Computed values

## 2H-AlCuO$_{2}$, (10$\bar{1}$0) face, 12.3 Å film
HSE06 results
electron affinity (EA): 2.6 eV

## InPd$_{5}$Ge (P4/mmm), Au$_\text{Pd}$ center (12-fold site), 1 in 20
LDA results
average DOS within approximately ±0.4 eV of the Fermi level: 0.328 states/eV per atom

## Tl3TiOF5 (P1)
HSE06 results
computed largest gap near E$_{F}$: 4.783 eV
computed energy gap between occupied and unoccupied states: 4.783 eV

## Nb$_{10}$Si$_{6}$C (P$\bar{3}$1m), Nb$_\text{i}$[0] center, 34-atom cell, from the pure elements
HSE06 results
remark: doubtful: it includes the strain energy of another functional's geometry
formation energy E$_{f}$: 5.1 eV

## Al$_{5}$Ga$_{2}$Ca$_{2}$ (P4/mmm), Si$_\text{Ga}$ center, 1 in 8
r2SCAN results
cell length a: 4.176 angstrom
c lattice constant: 10.14 angstrom
average nearest-neighbor distance at the 5-coordinate dopant site: 2.574 angstrom
relative change in mean atomic volume: -0.396 %

## U$_{2}$N$_{2}$Te (I4/mmm), (101) face, 3.7 Å film
HSE06 results
ionisation energy: 3.0 eV

## AuMgF$_{5}$ (P$\bar{1}$), V$_\text{F}$[0] center (site 1 of 3), 28-atom cell
r2SCAN results
net magnetic moment of the simulation cell (spin only): 1 μB
maximum spin magnetic moment on a single atom: 0.632 μB

## Zn$_{3}$CdSTe$_{3}$ (Pm)
r2SCAN results
cell length a: 10.18 angstrom
unit-cell parameter b: 4.269 angstrom
c lattice constant: 10.20 angstrom

## V$_{2}$Ti$_{2}$Ta$_{3}$C$_{7}$ (R$\bar{3}$m), Ge$_\text{C}$ center (next to 3 Ta and 3 Ti), 14.3% Ge
r2SCAN results
cell length a: 3.075 angstrom
c lattice constant: 57.27 angstrom
average nearest-neighbor distance at the 6-coordinate dopant site: 2.827 angstrom
relative change in mean atomic volume: 9.102 %

## Au$_{3}$NaK$_{2}$C$_{6}$ (C2/m)
PBEsol results
static dielectric constant: 9

## Nb$_{5}$Ta$_{5}$C$_{2}$N$_{3}$ (P3m1), Ge$_\text{C}$ center (site 1 of 2), 25% Ge
rev-vdW-DF2 results
average DOS within approximately ±0.4 eV of the Fermi level: 0.457 states/eV per atom

## S (P3221)
rVV10 results
remark: doubtful: it relaxed to a cell whose proportions differ from the given one's by over 8%
bulk modulus B$_{0}$: 20 GPa
experiment: S (Fddd): bulk modulus = 7.8 GPa (298 K)

## CuGeAsSe (R3m), Se$_\text{i}$[0] center, 28-atom cell
HSE06 results
average DOS within approximately ±0.4 eV of the Fermi level: 0.227 states/eV per atom

## ordered Cd$_{0.5}$Hg$_{0.5}$S (P$\bar{4}$m2), (100) face, 14.5 Å film
HISS results
remark: doubtful: it includes the strain energy of another functional's geometry
surface energy γ: 0.3 J/m2

## Ni$_{4}$YbAs$_{2}$ (P4$_{2}$/mnm), (001) face, 3.7 Å film
PBEsol results
average DOS within approximately ±0.2 eV of the Fermi level: 2.308 states/eV per atom

## Al$_{8}$RhIr$_{2}$ (Immm)
SOGGA results
average DOS within approximately ±0.4 eV of the Fermi level: 0.265 states/eV per atom

## CrN$_{2}$ (P$\bar{6}$m2)
HSEsol results
computed bandgap energy: 0.6 eV

## ordered Ga$_{0.625}$Al$_{0.375}$As (R3m), As$_\text{Ga}$[0] center (site 3 of 5), 48-atom cell
HSEsol results
computed largest gap near E$_{F}$: 0.667 eV
computed energy gap between occupied and unoccupied states: 0.667 eV

## Sn$_{3}$TiS$_{4}$Se$_{4}$ (C2), P$_\text{Se}$ center (site 1 of 2), 1 in 8
PBEsol results
computed energy gap between occupied and unoccupied states: 0.000 eV

## two-layer pseudowollastonite (CaSiO$_{3}$), Lu$_\text{Ca}$ center (site 2 of 2), 1 in 6
r2SCAN results
cell length a: 11.79 angstrom
unit-cell parameter b: 6.812 angstrom
c lattice constant: 10.51 angstrom
average nearest-neighbor distance at the 8-coordinate dopant site: 2.402 angstrom
relative change in mean atomic volume: -0.528 %

## HfP$_{2}$O$_{6}$ClF (P3m1)
rev-vdW-DF2 results
remark: doubtful
average electron effective mass: 1.02 m_0

## GeSi$_{5}$ (P$\bar{6}$m2), As$_\text{Si}$ center (site 2 of 5), 1 in 40
mBEEF results
remark: doubtful: it includes the strain energy of another functional's geometry
substitution energy: 0.5 eV

## Ca$_{2}$SrTe$_{3}$ (P$\bar{3}$m1)
r2SCAN results
cell length a: 4.588 angstrom
c lattice constant: 11.24 angstrom

## MnCaCsCl$_{6}$ (C2)
r2SCAN results
maximum spin magnetic moment on a single atom: 3.761 μB

## Au$_{6}$NiPd (I4/mmm)
EAM (force field) results
G$_{H}$: 33.76 GPa
VRH-averaged elastic modulus E: 94.94 GPa
stiffness matrix element C11: 195.2 GPa
stiffness matrix element C12: 156.4 GPa
stiffness matrix element C13: 156.4 GPa
stiffness matrix element C33: 188.6 GPa

## RhSbO4 (P21/c), (010) surface, 6.9 Å film
PBEsol results
surface energy γ: 1.4 J/m2

## Al$_{2}$Ga$_{3}$Sr$_{3}$ (P2$_{1}$/m), V$_\text{Ga}$[0] center (9-fold site), 32-atom cell, from the pure elements
PBEsol results
formation energy E$_{f}$: 1.4 eV

## Y5Ag (P4/mmm), (110) surface, 5.0 Å film
r2SCAN+D3(BJ)+SOC results
average DOS within approximately ±0.2 eV of the Fermi level: 2.023 states/eV per atom

## SnTl$_{2}$HgI$_{4}$ (C2/m)
HSE06 results
formation enthalpy: -0.6 eV per atom

## Sc5Si3 (I4/mcm)
r2SCAN+rVV10 results
average DOS within approximately ±0.4 eV of the Fermi level: 0.897 states/eV per atom

## SnSSe (P2/m), atomically thin sheet, 2 layers
HSE06+D3 results
computed bandgap energy: 1.7 eV
experiment: SnSSe (alloy, P-3m1): band gap = 1.59 eV (nanostructure, diffuse reflectance)

## TaVGe (Pnma)
r2SCAN results
formation enthalpy: -0.5 eV per atom